Within GGA-PBEsol, Sc4SeN3 [Pm-3m, no. 221] is found to have a bulk modulus B of 162 GPa.
Within PET-OMat-S (machine-learned potential), NbTa [Pm-3m, no. 221] (remark: without LO-TO splitting) is found to have a highest-frequency Γ mode without LO–TO splitting of 191 1/cm.
Within GGA-PBEsol, Sc2GaN3 [I4/mmm] is found to have a bulk modulus B of 210 GPa.
Experimentally, unstrained BP (F-43m) has a volume of 11.68 Å³/atom (diffraction). wurtzite BP [P63mc, no. 186] (+1.6% biaxial strain in the (11-20) plane) was studied in SCAN, where its V/N equals 11.9 A^3/atom.
2H-CuInO2 [P63/mmc, no. 194] (at 8 GPa) was studied in GGA-PBEsol, where its relative volume variation equals -5.500 %.
Measurements on Ga (Cmce) at ambient pressure find a volume of 19.47 Å³/atom (diffraction). Ga [Cmce] (at 20 GPa) was studied in GGA-PBE, where its V/N equals 16.4 A^3/atom.
In the lab, Pt (Fm-3m) shows a plasma energy of 5.15 eV (Drude fit by eye to infrared optical constants). Within GGA-PBEsol, Pt is found to have a N(E) within ~0.2 eV of EF of 1.764 states/eV per atom, a Fermi-surface average of vF of 4.378 10⁵ m/s, a direction-averaged Drude plasma frequency of 8.881 eV and a (ρλ)_avg over directions of 3.446 10⁻¹⁶ Ω m².
Within LDA (VWN), VB [Cmcm, no. 63] (on the lattice of MoB) is found to have a N(E) within ~0.2 eV of EF of 0.380 states/eV per atom and a Fermi-surface average of vF of 3.337 10⁵ m/s.
TiSi3C4 [P-4m2] (+2% biaxial strain in the (001) plane) was studied in HSEsol, where its calculated minimum direct band gap equals 2.229 eV.
Within SCAN, rocksalt BaO [Fm-3m, no. 225] is found to have a directionally averaged hole effective mass (harmonic mean) of 0.986 m_0.
Experimentally, CaMgC2O6 (R-3) at ambient pressure has a volume of 10.72 Å³/atom (diffraction). dolomite CaMgC2O6 [R-3] (at 9 GPa) was studied in PET-MAD-S 1.6 (machine-learned potential), where its V/N equals 9.8 A^3/atom.
TaMo3 [Cmmm] was studied in PET-MAD-S 1.6 (machine-learned potential), where its ΔHf equals -0.05 eV per atom.
CaSe [P63/mmc] was studied in GGA-PBEsol, where its directionally averaged hole effective mass (harmonic mean) equals 0.394 m_0.
Within AM05, YGa2 [P6/mmm, no. 191] (+1.2% biaxial strain in the (0001) plane) (remark: doubtful) is found to have a total energy per atom referenced to zero strain of 3.440 meV per atom.
TiTa2VC4 [P4/mmm, no. 123] was studied in r²SCAN, where its ΔHf equals -0.79 eV per atom.
Within r²SCAN, infinite-layer CaCuO2 (at 5 GPa) is found to have a min. optical phonon freq. at Γ (imag. as negative) of 155.3 1/cm.